First-principles data

DFT (r2SCAN) gives Ge incorporated on the Ga sublattice in Y₂PdGa (P4/mmm) (1 in 8) a DOS near EF (about ±0.4 eV) of 0.528 states/eV per atom.
HSE12 predicts that Mg₂Pb₃S₅ (C2/m) has a theoretical maximum bandgap in the neighbourhood of the Fermi energy of 0.866 eV and a theoretical electronic gap between occupied and empty levels of 0.866 eV.
rMS-RPBEl gives a neutral N-site vacancy in TaMo₂CN₂ (P6̄m2) (24-atom cell) a DOS near EF (about ±0.4 eV) of 0.348 states/eV per atom.
DFT (r2SCAN) gives the (112̄0) surface of Y₅CN₄ (R3̄m) (6.9 Å film) an E_vac − EF of 2.75 eV.
DFT (PBEsol) predicts that Tl2CSe3 (C2/c) (remark: doubtful) has a conduction-band effective mass of 0.57 m_0.
DFT (PBEsol) gives Mo incorporated on the Fe sublattice (site 1 of 4) in MnFe₄PdNi₄ (P4mm) (12.5% Mo) a lattice parameter a of 2.524 Å, a length of lattice vector c of 18.00 Å, an average bond length at the dopant site (12 nearest neighbors) of 2.535 Å and a relative change in mean atomic volume of 0.407 %.
r²SCAN+rVV10 predicts that CdI2-type CoBr₂ has a theoretical bandgap of 1.46 eV. In the lab, CoBr2 (P-3m1) shows a band gap of 3.0 eV (film, 1 layer, scanning tunnelling spectroscopy).
DFT (r2SCAN) predicts that the (010) surface of CuIn3 (P21/m) (11.8 Å film) has an E_vac − EF of 4.10 eV.
DFT (r2SCAN) gives a neutral Ga-site vacancy (site 1 of 2) in YGa₆Al (P4/mmm) (64-atom cell) a DOS near EF (about ±0.4 eV) of 0.388 states/eV per atom.
DFT (r2SCAN) gives Se incorporated on the Te sublattice in Sc₇Te (Cmcm) (1 in 4) a substitutional energy of -0.76 eV.
hybrid DFT (HSE06) gives the (001) surface of orthorhombic BaCu₂Se₂ (10.6 Å film) an IP of 3.46 eV.
DFT (r2SCAN) predicts that Sc₄CdAg (Cmmm) has a DOS near EF (about ±0.4 eV) of 1.333 states/eV per atom and a Sc₂Cd–Sc₂Ag mixing energy (I4/mmm endmembers as reference) of 13.58 meV atom⁻¹.
DFT (r2SCAN) predicts that Hf incorporated on the Cu sublattice in chalcopyrite CuGaS₂ (1 in 8) has a lattice parameter a of 5.385 Å, a length of lattice vector c of 10.65 Å, an average bond length at the dopant site (4 nearest neighbors) of 2.418 Å and a relative change in mean atomic volume of 3.771 %.
DFT-LDA gives the (100) surface of CoAlGe (P4/nmm) (11.7 Å film) a magnetic moment per atom of 0.03 μB per atom.
hybrid DFT (HSE06) gives the (010) surface of Ga2AlAsSe3 (Cm) (3.9 Å film) a specific surface energy of 0.35 J m⁻².
MVS gives Ta incorporated on the Ti sublattice in MgTiIrGa (F4̄3m) (1 in 16) a theoretical maximum bandgap in the neighbourhood of the Fermi energy of 1.239 eV and a theoretical electronic gap between occupied and empty levels of 0.000 eV.